{"formula": "Mn6WO12", "sg": "R-3", "xc": "PBE+U", "cell parameter a [Å]": 9.303, "unit-cell edge length c [Å]": 8.287}
{"formula": "ordered In0.5Ga2.5N2As", "sg": "No. 8", "case": "uniaxial strain ε = -3% along [010]", "xc": "DFT (PBEsol)", "cell parameter a [Å]": 13.10, "unit cell dimension b [Å]": 3.392, "unit-cell edge length c [Å]": 8.426, "mass per unit volume [g/cm3]": 6.161, "mean NN distance [Å]": 2.049, "minimum first-shell distance around Ga [Å]": 1.926}
{"formula": "HoFe2Al9 intermetallic", "sg": "No. 191", "xc": "DFT (PBE)", "cell parameter a [Å]": 8.301, "unit-cell edge length c [Å]": 3.298}
{"formula": "ordered W0.5Mo0.5SSe", "sg": "No. 156", "xc": "PBE+D3(BJ)", "cell parameter a [Å]": 3.214, "unit-cell edge length c [Å]": 12.40, "mass per unit volume [g/cm3]": 7.512, "mean NN distance [Å]": 2.448, "minimum first-shell distance around Se [Å]": 2.525, "longest Se–neighbour distance in the first coordination sphere [Å]": 2.533}
{"formula": "FeB-type SiTi", "sg": "No. 62", "case": "+2% isotropic strain within the (001) plane", "measured": "SiTi (Pnma): a = 6.55, b = 3.64, c = 4.99 Å (published cell of synthetic SiTi, on the paper's own axes); unstrained SiTi (Pnma): density 4.32 g/cm³ (X-ray)", "xc": "DFT (PBEsol)", "cell parameter a [Å]": 6.584, "unit cell dimension b [Å]": 3.694, "unit-cell edge length c [Å]": 4.915, "mass per unit volume [g/cm3]": 4.221, "mean NN distance [Å]": 2.481, "minimum first-shell distance around Si [Å]": 2.417}
{"formula": "niobium carbide (Nb2C)", "sg": "No. 164", "measured": "a = 3.128, c = 4.974 Å (Mo2C type, pseudohexagonal), density 7.85 g/cm³ (Mo2C type, x-ray)", "xc": "DFT (PBEsol)", "cell parameter a [Å]": 3.108, "unit-cell edge length c [Å]": 4.945, "mass per unit volume [g/cm3]": 7.939, "mean NN distance [Å]": 2.179}
{"formula": "TaWMoN3", "sg": "R3", "case": "+1.5% biaxial strain in the (0001) plane", "xc": "DFT (PBE)", "cell parameter a [Å]": 5.105, "unit-cell edge length c [Å]": 8.537, "mass per unit volume [g/cm3]": 13.00, "mean NN distance [Å]": 2.208, "minimum first-shell distance around N [Å]": 2.203, "longest N–neighbour distance in the first coordination sphere [Å]": 2.228}
{"formula": "ordered InSe0.25S0.75", "sg": "No. 164", "case": "-1% isotropic strain within the (0001) plane", "xc": "r²SCAN+D3(BJ)", "cell parameter a [Å]": 3.870, "unit-cell edge length c [Å]": 33.16, "mass per unit volume [g/cm3]": 4.900, "mean NN distance [Å]": 2.543, "minimum first-shell distance around S [Å]": 2.520, "longest S–neighbour distance in the first coordination sphere [Å]": 2.520}
{"formula": "MnO8P2W", "sg": "No. 11", "xc": "PBE+U", "cell parameter a [Å]": 5.036, "unit cell dimension b [Å]": 6.035, "unit-cell edge length c [Å]": 10.23, "conventional-cell β [°]": 92.70}
{"formula": "chromium cobalt bromide (CrCoBr4)", "sg": "No. 65", "case": "external pressure of 6 GPa", "xc": "DFT (PBEsol)", "cell parameter a [Å]": 8.053, "unit cell dimension b [Å]": 8.214, "unit-cell edge length c [Å]": 3.697, "mass per unit volume [g/cm3]": 5.847, "mean NN distance [Å]": 2.437, "minimum first-shell distance around Co [Å]": 2.444}
{"formula": "W2MoO9", "sg": "Cmmm", "case": "at 10 GPa", "xc": "DFT (PBE)", "cell parameter a [Å]": 7.315, "unit cell dimension b [Å]": 12.63, "unit-cell edge length c [Å]": 3.774, "mass per unit volume [g/cm3]": 5.784, "mean NN distance [Å]": 1.887, "minimum first-shell distance around W [Å]": 1.887}
{"formula": "copper nickel fluoride (Cu4NiF7)", "sg": "No. 216", "xc": "PBE+U", "cell parameter a [Å]": 8.956}